Compound & Symmetry & System & Theory & Remark & Result & measured \\
\hline
Ta11Sc3TlC7S14 & R3 & - & r²SCAN & - & net magnetic moment μ 0.0 μB/atom & - \\
(011)-oriented CdAg2GeS4 surface & Pna21 & - & r²SCAN+rVV10 & - & surface formation energy 0.5 J m-2 & - \\
Na2HfGeO5 & Cmc21 & - & r²SCAN & - & electronic part of the relative permittivity at the r²SCAN level 3.23 & - \\
VB2 (vanadium boride) & C2/m & (001) facet & r²SCAN & - & vacuum work function 6.5 eV & VB2 (P6/mmm): work function = 3.95 eV (thermionic constant term, thermionic emission) \\
MgMo9Zn7Al18Ge & P1 & (100) surface & the study of adsorption in HSE06+D4 (starting from r²SCAN's structures) & - & ΔE_N* (HSE06+D4) -1.36 eV & - \\
(211)-oriented Cu2NaSbS4 surface & I-4 & - & r²SCAN+rVV10 & - & surface formation energy 0.5 J m-2 & - \\
Th-Mn-Co compound ThMn26Co27 & Pm-3m & - & r²SCAN & - & largest atomic magnetic moment 3.21 Bohr magnetons; spontaneous magnetization 2.03 T; magnitude of the spin polarisation of the Fermi-level density of states 100 %; FM stabilisation energy against the most favourable competing order 88 meV per magnetic atom & - \\
Cs8Li5Cu3Te8 & P-6m2 & - & HSE06+D3 & - & calculated band gap 2.1 eV & - \\
CoTi2Te4 (cobalt titanium telluride) & P2/c & - & r²SCAN & - & net magnetic moment μ 0.1 μB/atom & - \\
Li3Ta6W2Ir8Al5Sn3 & R3m & (0001) surface & r²SCAN & may be polar & surface formation energy 2.0 J m-2 & - \\
PtSn2O6 (platinum tin oxide) & P42/mnm & - & r²SCAN+rVV10 & - & calculated band gap 1.8 eV & - \\
Y5Ta2O12 & C2/m & (10-1) surface & r²SCAN+rVV10 & - & surface formation energy 1.4 J m-2 & - \\
V4Zr4Ge3Si & Cmcm & - & r²SCAN & - & net magnetic moment μ 0.0 μB/atom & - \\
MgGaCrO4 (magnesium gallium chromium oxide) & Imma & - & r²SCAN & - & ΔE_f -2.5 eV per atom & - \\
ZnNdAsO & P4/nmm & - & r²SCAN & 4f levels left out & calculated band gap 1.2 eV & band gap = 1.9 eV (optical) \\
Tl2Ti4O9 (thallium titanium oxide) & P-3c1 & - & r²SCAN+rVV10 & - & V/N 14 Å³ per atom & Tl2Ti4O9 (C2/m): volume = 13.78 Å³/atom (diffraction) \\
(210)-oriented In4SbAsP2 surface & Pc & - & r²SCAN+rVV10 & - & surface formation energy 0.6 J m-2 & - \\
Ca3HgO6 & C2 & - & HSEsol & - & ΔE_f -2.0 eV per atom & - \\
Fe-Pt-Ga compound FePtGa2 & P21 & - & r²SCAN & - & net magnetic moment μ 0.6 μB/atom & - \\
Mg2InSb2 & P-3m1 & - & r²SCAN & - & calculated band gap 0.0 eV & - \\
W6Zn10Mg10ON24Te & P3 & - & r²SCAN & - & V/N 13 Å³ per atom & - \\
Ba3Al12S20 (barium aluminum sulfide) & P21 & - & r²SCAN & - & calculated band gap 3.1 eV & - \\
4H-SiC & P63mc & ion: Cu, by: interstitial, directions: 1 & a learned potential (on structures that it relaxed and DFT didn't) & - & MLIP migration barrier of interstitial Cu along the lowest-energy path 1.63 eV & - \\
AgNbO3 (silver niobium oxide) & C2/m & - & r²SCAN & - & mass density 5.80 g/cc; decomposition energy (negative if stable) -19 meV atom⁻¹; E_coh per atom 5.66 eV per atom & AgNbO3 (perovskite type): density = 6.782 g/cm³ (X-ray cell volume) \\
Zr15Ag2Hg2Sb & P42/m & (211) surface & r²SCAN+rVV10 & - & surface formation energy 2.0 J m-2 & - \\
ZnYAsO & R-3m & - & r²SCAN+rVV10 & - & ΔE_f -2.1 eV per atom & - \\
MnCu3As2 (manganese copper arsenide) & Pmma & - & r²SCAN & - & largest atomic magnetic moment 4.07 Bohr magnetons; spontaneous magnetization 0.00 T; magnitude of the spin polarisation of the Fermi-level density of states 0.00 %; FM stabilisation energy against the most favourable competing order -113.4 meV per magnetic atom & - \\
MnMgSiO4 olivine & - & element: Mn & PBEsol+U+V (U and V by linear response) & - & DFT+U+V bandgap E_g (PBEsol functional) 3.62 eV & - \\
Pd37Se6 (palladium selenide) & Amm2 & - & r²SCAN+rVV10 & the magnetic order is undecided & largest atomic magnetic moment 0.40 Bohr magnetons; spontaneous magnetization 0.13 T; magnitude of the spin polarisation of the Fermi-level density of states 47 %; FM stabilisation energy against the most favourable competing order 0.0 meV per magnetic atom & - \\
(010)-oriented CuLiSiS3 surface & Cc & against: water & r²SCAN+rVV10 & a learned potential puts a cut that couldn't be used 0.08 J/m² lower & E_vac − E_VBM (semilocal DFT) 5.53 eV; semi-local DFT electron affinity (EA) 3.41 eV & - \\
Mn5Sc3Ti4O16 (manganese scandium titanium oxide) & Pm & (011) facet & r²SCAN & - & surface formation energy 1.3 J m-2 & - \\
LiLa3SnTe3 & Pm-3m & - & r²SCAN+rVV10 & - & modulus of rigidity (G) 27 GPa; E 69 GPa & - \\